First-principles data

1T-TiSe2 (P-3m1); HSE06+D3; calculated E_g: 0.00 eV [experimental value: band gap 0.08 eV (1T, normal (undistorted) phase, single crystal, ARPES)]
Ba3Bi2TeO9 (P-3c1); vdW-DF-cx; calculated E_g: 2.15 eV
CsSnI3 (Pnma), at the r2SCAN+rVV10 geometry; HSE06 with spin-orbit coupling (remark: it relaxed far from the starting structure); calculated E_g: 0.72 eV
Re4Si7 (Cm), on the r2SCAN structure; HSE06; calculated E_g: 0.36 eV [experimental value: ReSi1.75 (alloy): band gap 0.16 eV (single crystal, from high-temperature intrinsic region, resistivity vs temperature)]